According to rev-vdW-DF2, Nb3Se2Te4 in P3m1 (under 4 GPa pressure) has an electronic density of states near the Fermi level (within about 0.2 eV) of 0.975 states/eV per atom.
At the r²SCAN+D3(BJ) level, Ti3S5Se in R3 (remark: without LO-TO splitting) shows a highest Γ-point phonon frequency of 373 cm⁻¹.
At the DFT (PBEsol) level, Mg3GeN3 in R-3 shows a lowest q = 0 optical phonon frequency ν_opt (minus sign if imaginary) of 123.4 cm⁻¹, a direction-averaged optical dielectric constant of 5.394, a direction-averaged lattice contribution to the thermal conductivity at 300 K of 3.941 W/(m K), a lattice thermal conductivity κ_⊥ (normal to c) at 300 K of 4.170 W/(m K), an average lattice thermal conductivity of the isotopically pure crystal at 300 K of 3.960 W/(m K) and a directionally averaged long-wavelength refractive index of 2.322.
At the DFT (r2SCAN) level, HfPtPdCu in I-4m2 ((001) biaxial strain, ε = +1.6%) shows a relative change in the (001) interplanar spacing of -1.733 %.
According to DFT (r2SCAN), Li2O in Pnma (+1.2% biaxial strain in the (001) plane) (remark: without LO-TO splitting) has a highest Γ-point phonon frequency of 679 cm⁻¹. Experiment gives unstrained Li2O (antifluorite, Fm-3m) a highest zone-centre phonon of 520 cm⁻¹ (powder, Raman spectroscopy).
At the rigid-ion Morse (force field) level, Ba2GeO4 (barium orthogermanate) in Ama2 shows a G_H of 17.88 GPa, a Hill-averaged Young's modulus of 48.12 GPa, a Poisson's ratio (Voigt–Reuss–Hill average) of 0.345, a longitudinal sound speed in the polycrystalline material of 3.806 km s⁻¹, an isotropic aggregate V_S of 1.849 km s⁻¹ and a θ_D from elastic constants of 233.3 K.
At the SCAN level, TaMo2W3 in P4/mmm shows a formation energy of -0.06 eV/atom.
At the DFT (PBEsol) level, Rh3Sn in Pm-3m shows a C44 of 125.2 GPa, a polarization-averaged intraband plasma energy of 4.949 eV, a direction-averaged resistivity scaling figure of merit (ρ_0λ) of 7.943 10⁻¹⁶ Ω m², a Poisson's ratio (Voigt–Reuss–Hill average) of 0.361, a longitudinal sound speed in the polycrystalline material of 5.230 km s⁻¹ and an isotropic aggregate V_S of 2.440 km s⁻¹.